* PtTa2Te6 (C2/m), at 0.5 GPa: r²SCAN+D3(BJ) lattice constant a 17.15 Å, lattice parameter b 3.624 Å, length of lattice vector c 8.033 Å, mass per unit volume 9.126 g cm⁻³, mean nearest-neighbor separation 2.718 Å, shortest Te–neighbor distance in the first coordination shell 2.664 Å
* orthorhombic La₂WO₆ (Pmn2₁), -0.75% biaxial strain in the (001) plane: r²SCAN lattice constant a 16.45 Å, lattice parameter b 8.822 Å, length of lattice vector c 5.568 Å, mass per unit volume 6.873 g cm⁻³, mean nearest-neighbor separation 2.021 Å, shortest O–neighbor distance in the first coordination shell 1.771 Å; vs lab value: La2WO6 (Pmn21): a = 16.555, b = 8.886, c = 5.521 Å (298 K, diffraction, on the paper's own axes)
* hexagonal ScTiN (P6̄m2), at 10 GPa: r²SCAN lattice constant a 3.007 Å, length of lattice vector c 10.03 Å, mass per unit volume 4.519 g cm⁻³, mean nearest-neighbor separation 2.277 Å, mean distance between the Ti site and its first-shell neighbors 2.738 Å
* Mo2Re2S3Te5 (P3m1), at 1 GPa: r²SCAN+rVV10 lattice constant a 3.406 Å, length of lattice vector c 26.27 Å, mass per unit volume 8.169 g cm⁻³, mean nearest-neighbor separation 2.580 Å, shortest Te–neighbor distance in the first coordination shell 2.679 Å, maximum distance from Te to its first-shell neighbors 2.712 Å